{"formula": "Cd6S4SeTe", "sg": "No. 8", "xc": "PET-OMat-S (machine-learned potential)", "remark": "without LO-TO splitting", "highest phonon wavenumber at q = 0 (without LO–TO splitting) [cm-1]": 271}
{"formula": "C2H7N3O2", "sg": "No. 2", "case": "P = 4 GPa", "xc": "r2SCAN+D3(BJ)", "remark": "without LO-TO splitting", "highest phonon wavenumber at q = 0 (without LO–TO splitting) [cm-1]": 3324}
{"formula": "V3NbFe2", "sg": "No. 123", "xc": "SevenNet-0 (machine-learned potential)", "remark": "doubtful: it relaxed to a cell whose proportions differ from the given one's by over 8%", "volume [Å³ per atom]": 13.2}
{"formula": "Ag2MoO4", "sg": "No. 227", "xc": "PET-OMAD-S (machine-learned potential)", "volume [Å³ per atom]": 14.0, "measured": "volume = 14.45 Å³/atom (298 K, diffraction)"}
{"formula": "Sn3Bi2Se3Te3", "sg": "C2/m", "xc": "hybrid DFT (HSE06)", "calculated bandgap [eV]": 0.00}
{"formula": "Sn2BO3Br", "sg": "P321", "xc": "hybrid DFT (HSE06)", "calculated minimum vertical band gap [eV]": 3.564, "G_H [GPa]": 16.45, "isotropic Young's modulus in the Voigt–Reuss–Hill (VRH) scheme [GPa]": 42.70, "elastic constant C11 [GPa]": 80.36, "elastic constant C12 [GPa]": 47.00, "elastic constant C13 [GPa]": 15.35}
{"formula": "ZnSb2SeSCl2", "sg": "No. 8", "xc": "r2SCANh", "calculated minimum vertical band gap [eV]": 2.115, "50th-percentile optical transition energy [eV]": 4.971}
{"formula": "C2I4O2Pt2", "sg": "No. 15", "case": "biaxial ε_∥ = +0.8%, (010) plane", "xc": "HSE06+D3(BJ)", "remark": "doubtful", "electron band mass [mₑ]": 1.67}
{"formula": "Co2Ni3Pt3Al4", "sg": "Pm", "xc": "DFT (LDA)", "density of states within about 0.4 eV of the Fermi energy [states/eV per atom]": 0.837, "spin polarization near the Fermi level [%]": -26.04, "largest single-site spin moment (m_max) [μ_B]": 1.076}
{"formula": "RbPbRhF6", "sg": "No. 216", "xc": "PET-MAD-S 1.6 (machine-learned potential)", "E_f [eV atom⁻¹]": -2.35}
{"formula": "CdSnS2", "sg": "No. 47", "xc": "PET-OMat-S (machine-learned potential)", "G_H [GPa]": 23.82, "isotropic Young's modulus in the Voigt–Reuss–Hill (VRH) scheme [GPa]": 63.23, "ν_H": 0.327, "v_L (polycrystal) [km s⁻¹]": 4.165, "transverse acoustic velocity v_T in polycrystalline form [km s⁻¹]": 2.111, "Debye characteristic temperature from elastic data [K]": 248.0}
{"formula": "C26H16Se2", "sg": "No. 13", "xc": "r2SCAN+D3(BJ)", "remark": "doubtful", "reciprocal of the direction-averaged inverse hole effective mass [mₑ]": 4.471}
{"formula": "Sc2TlSe", "sg": "No. 160", "xc": "MS1", "density of states within about 0.2 eV of the Fermi energy [states/eV per atom]": 0.620, "⟨v_F⟩ [10⁵ m/s]": 3.625}
{"formula": "FrMnAs", "sg": "No. 129", "xc": "DFT-PBEsol", "E_f [eV atom⁻¹]": -0.29}
{"formula": "Y4Ru4Ga", "sg": "No. 12", "xc": "SevenNet-0 (machine-learned potential)", "min. optical phonon freq. at Γ (imag. as negative) [cm-1]": 66.27}
{"formula": "La3Au3Bi4", "sg": "No. 220", "xc": "DFT (r2SCAN)", "calculated minimum vertical band gap [eV]": 0.593}
{"formula": "cubic Ba2BiTaO6", "sg": "No. 225", "case": "P = 5 GPa", "xc": "hybrid DFT (HSE06)", "volume [Å³ per atom]": 15.3}
{"formula": "Fe7Ni", "sg": "No. 47", "xc": "EAM (force field)", "min. optical phonon freq. at Γ (imag. as negative) [cm-1]": 63.20}
{"formula": "YScAu2Cd2", "sg": "No. 123", "case": "biaxial ε_∥ = -3%, (110) plane", "xc": "AM05", "density of states within about 0.2 eV of the Fermi energy [states/eV per atom]": 0.476}
{"formula": "Fe4IrPdSi2", "sg": "No. 115", "xc": "PET-OMat-S (machine-learned potential)", "remark": "without LO-TO splitting", "highest phonon wavenumber at q = 0 (without LO–TO splitting) [cm-1]": 310}
{"formula": "Fe2Pt7", "sg": "P-31m", "case": "+1.5% uniaxial strain along [0001], other dimensions held", "xc": "BEEF-vdW", "density of states within about 0.2 eV of the Fermi energy [states/eV per atom]": 0.892, "spin polarization near the Fermi level [%]": -27.92, "largest single-site spin moment (m_max) [μ_B]": 3.121}
{"formula": "Hf2Nb2WC5", "sg": "No. 160", "case": "R3m-type order, 10% pairs of dissimilar atoms", "xc": "PET-OMAD-S (machine-learned potential)", "total energy with respect to the R3m configuration with 20% unlike-atom pairs [meV/atom]": 13.45}
{"formula": "Sn", "sg": "No. 194", "xc": "optB88-vdW", "volume [Å³ per atom]": 37.5, "measured": "Sn (I41/amd): volume = 27.06 Å³/atom (298 K, diffraction)"}
{"formula": "Na2PtC6N6", "sg": "No. 162", "case": "biaxial ε_∥ = +1.5%, (0001) plane", "xc": "DFT-PBEsol", "remark": "doubtful", "reciprocal of the direction-averaged inverse hole effective mass [mₑ]": 4.074}
{"formula": "CdBAsO5", "sg": "P3121", "xc": "MACE-MPA-0 (machine-learned potential)", "volume [Å³ per atom]": 11.7}
{"formula": "InAlTe3", "sg": "Pm-3m", "xc": "DFT (r2SCAN)", "E_f [eV atom⁻¹]": 0.01}
{"formula": "PbMg2O3", "sg": "No. 71", "xc": "AM05", "electron band mass [mₑ]": 0.29}
{"formula": "Ba4W2SO7", "sg": "C2/m", "xc": "r2SCAN+rVV10", "density of states within about 0.4 eV of the Fermi energy [states/eV per atom]": 0.315}
{"formula": "CaGe4O9", "sg": "No. 5", "case": "biaxial ε_∥ = +0.5%, (010) plane", "xc": "DFT (r2SCAN)", "unit cell dimension a [Å]": 7.254, "b lattice parameter [Å]": 11.07, "cell length c [Å]": 4.751, "volumetric mass density [g/cm^3]": 4.602, "average nearest-neighbor distance ⟨d_NN⟩ [Å]": 1.809, "shortest O–X distance (X in the first shell) [Å]": 1.746, "measured": "unstrained CaGe4O9 (hexagonal): density = 4.61 g/cm³"}
{"formula": "Hf6ZnBi2", "sg": "No. 189", "xc": "PET-MAD-S 1.6 (machine-learned potential)", "E_f [eV atom⁻¹]": -0.22}
{"formula": "ScGa2YN4", "sg": "No. 25", "xc": "WC", "reciprocal of the direction-averaged inverse hole effective mass [mₑ]": 2.140}
{"formula": "GeSSe", "sg": "No. 46", "xc": "optB88-vdW", "E_f [eV atom⁻¹]": -0.29}